DFT results

1. BaSrAgBi (F-43m, No. 216), at a pressure of 6 GPa: rSCAN mean atomic volume 30.5 A^3/atom
2. Ag5Sn (C2, No. 5), (100) plane strained biaxially by -3%, remaining dimensions unchanged: PET-MAD-S 1.6 (machine-learned potential) lowest Γ-point phonon frequency excluding acoustic modes (imaginary reported as negative) 70.91 cm-1
3. K2LiIrCl6 (I4/m, No. 87): PET-MAD-S 1.6 (machine-learned potential) compression modulus 29 GPa
4. RbAuH2 (R-3m, No. 166): TASK calculated minimum direct energy gap 5.471 eV
5. Ba3NBi (P63/mmc, No. 194): optPBE-vdW mean atomic volume 34.5 A^3/atom
6. LaAgO3 (Ama2): r2SCAN meta-GGA static dielectric constant 14.3
7. Ba2MnTeO6 (Fm-3m), +1.5% biaxial strain in the (001) plane: TM (remark: not the ground state) magnetic moment 0.50 μB per atom
8. Pd2NiSn (Fm-3m): r2SCAN meta-GGA calculated density 10.73 g/cm^3, average nearest-neighbour interatomic distance 2.697 Å, a-axis length 6.228 Å, average distance from the Ni site to its 8 nearest neighbors 2.697 Å
9. La3Si2N3O4 (I-4m2, No. 119): DFT (PBEsol) Voigt–Reuss–Hill shear modulus 108.8 GPa, aggregate Young's modulus Y (VRH) 275.5 GPa, single-crystal elastic constant C11 325.9 GPa, single-crystal elastic constant C12 177.9 GPa, single-crystal elastic constant C13 143.3 GPa
10. Rh3Ni (P-6m2, No. 187): r2SCAN+rVV10 (remark: not the ground state; doubtful) mean atomic volume 12.9 A^3/atom
11. HfTiSe2Te2 (P-3m1, No. 164): BEEF-vdW compression modulus 21 GPa
12. Pb3Se4 (C2/m), on the lattice of Sn3Se4: HSE06 hybrid DFT calculated bandgap 0.00 eV
13. RbCsAg3AuSb2 (Cm, No. 8): r2SCAN+SOC reciprocal of the direction-averaged inverse hole effective mass 0.353 m₀
14. HgZn5S5Se (P3m1, No. 156): Stillinger-Weber (force field) Voigt–Reuss–Hill shear modulus 27.94 GPa, aggregate Young's modulus Y (VRH) 75.32 GPa, single-crystal elastic constant C11 118.6 GPa, single-crystal elastic constant C12 62.16 GPa, single-crystal elastic constant C13 62.32 GPa, single-crystal elastic constant C33 132.3 GPa
15. Ca2Cu4SeS3 (Cm, No. 8): r2SCAN+rVV10 ΔH_f -1.11 eV/atom
16. rubidium hexafluorotantalate (Fm-3m, No. 225): DFT (PBEsol) compression modulus 14 GPa
17. anatase titanium dioxide (I41/amd, No. 141): vdW-DF-cx mean atomic volume 11.4 A^3/atom [measured: volume = 11.17 Å³/atom (diffraction)]
18. Lu3ScSe3O4 (Amm2, No. 38): r2SCAN+D3(BJ)-ATM (remark: doubtful: it includes the strain energy of another functional's geometry) ΔH_f -3.05 eV/atom
19. LaAuSeTe (R-3m, No. 166): r2SCAN meta-GGA lowest Γ-point phonon frequency excluding acoustic modes (imaginary reported as negative) 25.30 cm-1
20. hafnium monosulfide (P63/mmc, No. 194): DFT (PBEsol) lowest Γ-point phonon frequency excluding acoustic modes (imaginary reported as negative) 126.3 cm-1
21. TiAgB (Cmcm, No. 63): r2SCAN meta-GGA calculated bandgap 0.00 eV
22. ordered Hg0.25Zn0.75Se (P-43m, No. 215): r2SCAN meta-GGA (remark: doubtful: two programs disagree under PBEsol) static dielectric constant 12.2
23. MgO2 (Pa-3), +3% uniaxial strain along [001]: WC mean atomic volume 9.8 A^3/atom
24. HfBe2 (P6/mmm, No. 191): DFT (PBEsol) lowest Γ-point phonon frequency excluding acoustic modes (imaginary reported as negative) 369.0 cm-1